DFT results

Task: estimate the r2SCAN+rVV10 result for CsNdTe2 (R-3m).
Answer: density ρ 5.35 g/cm3 and decomposition energy ΔEd (compound minus competing phases) -101 meV per atom

Q: What does the study of adsorption in HSE06+D4 (starting from r2SCAN's structures) give for Ta₃Al₂Si₄(001) surface (No. 5)?
A: The E_ads(H) from HSE06+D4 is -0.81 eV.

Q: What does r2SCAN+rVV10 give for Ba₃Lu₂O₆ (No. 139)?
A: The density ρ is 7.29 g/cm3, the decomposition energy ΔEd (compound minus competing phases) is 20 meV per atom and the energy of cohesion is 6.33 eV/atom.

Q: What does r2SCAN+rVV10 give for Ag₂MgSiTe₄ (No. 82)?
A: The density ρ is 5.25 g/cm3, the decomposition energy ΔEd (compound minus competing phases) is 17 meV per atom and the energy of cohesion is 3.16 eV/atom.

Q: What does r2SCAN+rVV10 give for SrSnO₂ (No. 59)?
A: The atomic volume is 21 Å³/atom.

Task: estimate the HSE06 hybrid DFT result for CuMg₂InSe₄ (No. 121).
Answer: magnetization M 0.0 μB/atom

Q: What does r2SCAN meta-GGA give for Ta4W2Mo3 (I4/mmm)?
A: The density ρ is 15.35 g/cm3, the decomposition energy ΔEd (compound minus competing phases) is -3 meV per atom, the energy of cohesion is 7.36 eV/atom and the density of states at the Fermi energy is 0.56 per eV per atom.

Q: What does r2SCAN meta-GGA give for HfZr2Mn9 (P3m1)?
A: The maximum local magnetic moment is 4.04 μ_B, the spontaneous magnetization is 0.00 T, the Fermi-level spin polarization magnitude is 0.00 % and the ferromagnetic stabilization energy relative to the lowest competing magnetic order is -192 meV per magnetic atom.

Task: estimate the r2SCAN meta-GGA result for the (110) surface of marcasite-type RuTe2 (Pnnm).
Answer: surface energy σ 1.1 J m⁻²

Q: What does r2SCAN+U give for a neutral iron vacancy in CaFeO(AsO₄) (No. 19) (Fe-rich limit)?
A: The energy of formation is 6.2 eV.

Task: estimate the HSE06 hybrid DFT result for Cd₃BeS₄ (No. 121).
Answer: calculated bandgap 2.7 eV

Task: estimate the RPBE result for PtAu(01-12) surface (No. 166).
Answer: E_ads(N) from RPBE 1.13 eV

Task: estimate the r2SCAN meta-GGA result for iron in an interstitial position in orthorhombic PbZrO₃.
Answer: E_bind (single Fe interstitial) -2.90 eV, relaxation volume Ω_rel of an interstitial iron atom 12.9 Å³ and Fe-induced change in net cell magnetic moment (one atom added) 2 μ_B

Task: estimate the G₀W₀@r2SCAN, before the exciton result for ordered MoSe₀.₅S₁.₅ (No. 11).
Answer: calculated fundamental gap from G0W0 without electron–hole interaction 1.29 eV

Task: estimate the r2SCAN meta-GGA result for Mo2O3 (R-3c).
Answer: density ρ 7.62 g/cm3, decomposition energy ΔEd (compound minus competing phases) 27 meV per atom, energy of cohesion 5.83 eV/atom and density of states at the Fermi energy 0.12 per eV per atom

Q: What does r2SCAN+rVV10 give for SrBi₂ (No. 63)?
A: The E_form is -0.7 eV/atom.

Q: What does r2SCAN+rVV10 give for MgNi₇C₃₂O₃₂ (No. 146) (NSP calculation)?
A: The atomic volume is 16 Å³/atom.

Task: estimate the HSE06 hybrid DFT result for double perovskite Ba₂CaTeO₆.
Answer: calculated direct band gap 5.35 eV, calculated fundamental gap including spin–orbit effects 5.35 eV, density ρ 6.03 g/cm3 and decomposition energy ΔEd (compound minus competing phases) -76 meV per atom
In experiments on it, the density is 6.04 g/cm³ (perovskite-type, X-ray density).

Task: estimate the r2SCAN meta-GGA result for B2 FeCo(110) surface (No. 221) (remark: on (110), next to Co and Fe).
Answer: dissociative adsorption barrier of gas-phase H₂O (r2SCAN) 0.13 eV, dissociation barrier of adsorbed H₂O (r2SCAN) 0.58 eV, H₂O dissociation TS energy (r2SCAN) 0.129 eV and dissociative chemisorption energy of H₂O with fragments on neighbouring sites at the r²SCAN level -1.03 eV

Task: estimate the r2SCAN+rVV10 result for Ca₂Ga₂S₅ (No. 164).
Answer: atomic volume 22 Å³/atom

Task: estimate the r2SCAN meta-GGA result for Hf₄TaN₄ (No. 87).
Answer: density ρ 14.06 g/cm3, decomposition energy ΔEd (compound minus competing phases) 77 meV per atom, energy of cohesion 7.52 eV/atom and density of states at the Fermi energy 0.27 per eV per atom

Task: estimate the HSE06 hybrid DFT result for Tl2TeS3 (Pnma).
Answer: calculated direct band gap 1.91 eV and calculated fundamental gap including spin–orbit effects 1.60 eV
In experiments on Tl2TeS3 (Pnma), the smallest direct gap is 1.61 eV (UV/Vis/NIR absorption).

Q: What does r2SCAN meta-GGA give for CaSb₂Te₄ (No. 166)?
A: The K0 is 23 GPa.

Task: estimate the r2SCAN meta-GGA result for Ti₆AuSb(111) surface (No. 200).
Answer: work function 3.6 eV

Task: estimate the r2SCAN+rVV10 result for La₄GaI₅ (No. 12).
Answer: elastic shear modulus 14 GPa and Young's modulus 34 GPa

Task: estimate the r2SCAN meta-GGA result for Ti₃Co₄Cu (No. 123).
Answer: elastic shear modulus 91 GPa and Young's modulus 231 GPa

Q: What does r2SCAN meta-GGA give for Zr₅Ge₂Sb₂(100) surface (No. 64)?
A: The work function is 4.5 eV.

Task: estimate the r2SCAN+rVV10 result for Rh₃InSnSe₂ (No. 166).
Answer: atomic volume 18 Å³/atom

Q: What does r2SCAN meta-GGA give for Mg₂GeSiN₄ (No. 7)?
A: The density ρ is 3.82 g/cm3, the decomposition energy ΔEd (compound minus competing phases) is 3 meV per atom and the energy of cohesion is 4.94 eV/atom.

Task: estimate the the study of adsorption in BEEF-vdW (on RPBE's structures) result for the (010) surface of HfTa5C5 (C2/m).
Answer: BEEF-vdW ensemble uncertainty in the H adsorption energy 0.11 eV

Q: What does r2SCAN+U give for KLuMnWO₆(001) surface (No. 4)?
A: The ionisation energy is 2.9 eV.

Task: estimate the r2SCAN, against HSE06's band edges result for substitutional chromium on the indium site in CaFe2O4-type SrIn₂O₄.
Answer: donor transition level below the conduction band minimum 1.68 eV and ionization energy of the deepest defect level, measured from the nearer band edge 1.68 eV